| compound | symmetry | case | method | remark | result | experiment |
|---|---|---|---|---|---|---|
| gold aluminum sulfide AuAl$_{5}$S$_{8}$ | F-43m, cubic | - | r2SCANh | - | V/N 18.3 Å3/atom | - |
| Cd4N2Se | I-4 | - | HSE | - | V/N 25.5 Å3/atom | - |
| silver copper protactinium nitride AgCuPa$_{2}$N$_{4}$ | P-6m2, hexagonal | - | HSE | without LO-TO splitting | highest phonon wavenumber at q = 0 (without LO–TO splitting) 713 cm-1 | - |
| Os-Pt compound OsPt$_{2}$ | P-3m1, trigonal | (01-11) facet | r2SCAN+rVV10 | - | vacuum work function 5.61 eV | - |
| sodium antimonite | C2/c, monoclinic | - | HSE06 with spin-orbit coupling where it matters, at 300 K | - | density of states effective mass of holes calculated with the HSE06 hybrid functional 2.03 m_0 | - |
| thallium mercury sulfide Tl$_{2}$HgS$_{4}$ | I-42m, tetragonal | wavelength: 940, thickness: 800, diameter: 10, bias: 2.8, gap: HSE06, bands: hse06 | HSE06, with r2SCAN's spin-orbit correction | - | calculated bandgap of the photodiode absorber 1.05 eV | - |
| rhenium(III) bromide | R-3m, rhombohedral | - | r²SCAN | - | ΔE$_{f}$ -0.48 eV atom⁻¹ | ReBr3 (phase not stated): formation enthalpy = -167 kJ/mol, or -0.4327 eV/atom (298 K) |
| PbCdSiS$_{4}$ | Ama2, orthorhombic | - | r2SCAN+rVV10 | - | shear modulus G 22 GPa; modulus of elasticity in tension 56 GPa | - |
| cobalt nickel silicide CoNi$_{2}$Si$_{6}$ | Cmcm, orthorhombic | (101) facet, spin-paired calculation | GGA-PBEsol | - | vacuum work function 4.92 eV | - |
| FeB-type hafnium monoboride | Pnma, orthorhombic | spin-orbit: if heavy | the Boltzmann equation for a metal (r2SCAN, scaled by Ziman's formula, with PBEsol's spin-orbit correction) | - | r2SCAN Ziman electron-phonon resistivity at 77 K, SOC-corrected where applicable 2.19 μΩ·cm | - |
| barium copper telluride Ba$_{2}$CuTe$_{4}$ | P-4m2, tetragonal | wavelength: 633, thickness: 10 | r2SCAN, from the optical spectrum | - | plasma frequency ω$_{p}$ of the free electrons 4.30 eV | - |
| CsNaGd2S4 | R-3m | - | r2SCAN+rVV10 | - | density 4.79 g/cm³; energy above the convex hull of competing phases 4 meV/atom; cohesive energy per atom 4.97 eV atom⁻¹ | - |
| ZrCuAl4 | I4/mmm | (118) surface | r²SCAN | - | specific surface energy 1.31 J m⁻² | - |
| V-Cr-Al compound V$_{3}$Cr$_{3}$Al$_{2}$ | Ia-3d, cubic | - | r²SCAN | - | V/N 13.7 Å3/atom | - |
| actinium titanium oxide AcTiO$_{3}$ | Pnma, orthorhombic | (001) facet | r²SCAN | - | vacuum work function 2.78 eV | - |
| CuGa2Al2 | I4/mmm | - | vdW-DF-cx | - | net spin moment 0.00 μ_B/atom | - |
| TeO2 | C2/c | - | HSE06+D3 | - | net spin moment 0.00 μ_B/atom | - |
| Tl$_{2}$Si$_{2}$O$_{5}$ | Pbcn, orthorhombic | - | an optimally tuned hybrid (PBE-based, with a spin-orbit correction) | - | calculated difference between the minimum direct gap and the fundamental gap with the optimally tuned hybrid functional 0.30 eV | - |
| MnP-type NiSi | Pnma | - | GGA-PBEsol | - | phonon-limited resistivity along the most conductive direction at 300 K 8.43 μΩ·cm; ρ$_{max}$/ρ$_{min}$ over crystal directions 1.06; resistivity due to phonon scattering at 77 K, calculated with Ziman's formula 0.98 μΩ·cm; temperature coefficient of the phonon-limited resistivity at 300 K 0.391 % per K; Drude transport lifetime τ$_{tr}$ at T = 300 K 19.6 fs; DFT-PBEsol intraband plasma frequency 5.35 eV | plasma energy = 3.8 eV (Drude fit to optical constants) |
| LiHf4TiCo5Sb4Te2 | P3m1 | - | r²SCAN | - | ΔE$_{f}$ -0.70 eV atom⁻¹ | - |
| Ba3InLaP4 | R3m | - | r²SCAN | - | density 4.58 g/cm³; cohesive energy per atom 3.96 eV atom⁻¹ | - |
| Hf-Zn compound HfZn$_{2}$ | P6$_{3}$/mmc, hexagonal | - | GGA-PBEsol | - | density 10.86 g/cm³; electronic DOS g(E$_{F}$) 0.95 per eV per atom | - |
| chromium titanium vanadium oxide Cr$_{2}$TiV$_{2}$O$_{10}$ | Pm, monoclinic | - | r2SCAN+U | - | calculated bandgap 2.11 eV | - |
| ordered SnSb$_{0.5}$As$_{1.5}$ | I4/mmm, tetragonal | - | r2SCAN+rVV10, from the Fermi surface | - | average Drude plasma frequency 8.59 eV | - |